Computed values

crystal	space group	case	functional	remark	computed band gap [eV]	experiment
Ag₃SbSe₂S₂	C2, no. 5	-	HSE06	-	0.97	-
Cu₂GaBSe₄	I4̄, no. 82	-	HSE06	-	2.12	-
ZnBe₃O₄	I4̄2m, no. 121	-	r2SCAN	-	5.14	-
SrNb₂O₄	Pbcm, no. 57	-	HSE06	-	1.86	-
BiTa3O9	P21/m	-	HSE06	-	4.27	-
Sr₂SnO₄	Cmce, no. 64	-	HSE06	-	4.70	optical gap = 4.6 eV (roughly, at an unstated temperature, by optical absorption)
In₂AlN₃	Cmc2₁, no. 36	-	G0W0 with spin-orbit coupling	-	2.24	-
Tb₆As₅	C2/m, no. 12	-	r2SCAN	4f levels left out	0.00	-
LuInO₃	R3̄, no. 148	-	r2SCAN	-	3.28	-
Y6Ir2O	P21/c	-	r2SCAN	-	0.00	-
cubic SrTiO3	Pm-3m	-	r2SCANh	-	3.11	band gap = 3.2 eV (cubic perovskite)
Na2O	Fm-3m	-	r2SCAN0	-	4.65	-
Ag₂CdSnSe₂S₂	C2, no. 5	-	HSE06	-	1.00	-
TlTeF5	Pnma	-	HSE06	-	5.78	-
Li₂HfP₂	P3̄m1, no. 164	start: HSE06	GW (G0W0@HSE06)	-	0.36	-
hexagonal La₂O₂S	P3̄m1, no. 164	-	HSE06	-	4.13	-
Sc₂SO₆	P2₁2₁2₁, no. 19	-	DD-RSH-CAM	-	6.75	-
ordered CuGa₀.₅Al₀.₅O₂	P3̄m1, no. 164	-	HSE06	-	2.87	CuGa0.5Al0.5O2 (alloy, R-3m): band gap = 2.84 eV (optical absorption)
In₂GeS	I4̄2d, no. 122	-	HSE06	-	0.59	-
Rb₂PdTe₂	Immm, no. 71	-	HSE06	-	1.11	-
Ca2CdN2	I4/mmm	-	G0W0 with spin-orbit coupling	-	0.96	-
Dy₃GaO₆	Cmc2₁, no. 36	-	HSE06	4f levels left out	5.33	-
glaserite-type K₃ScV₂O₈	-	-	HSE06	-	4.71	-
BeCdGe₂As₄	I4̄, no. 82	-	evGW0	-	1.21	-
Ti3Al2O	P4132	-	r2SCAN	-	0.00	-
Ra₅Nb₄O₁₅	P3̄m1, no. 164	-	r2SCAN	-	3.19	-
Ba2Mg2Sb3	C2/m	-	HSE06	-	0.72	-
YTa₃O₉	P2₁/m, no. 11	-	HSE06	-	4.93	-
Cu₂ZnSiS₄	Pmn2₁, no. 31	-	HSE06	-	2.72	band gap = 2.94 eV (orthorhombic, wurtzite-derived)
CdIn₂GeN₄	I4̄2m, no. 121	-	HSE06+D3	-	1.30	-
Mg₂CdO₃	P3̄m1, no. 164	-	HSE06	-	3.66	-
SrCa2UN4	Fmm2	-	HSE06	-	2.61	-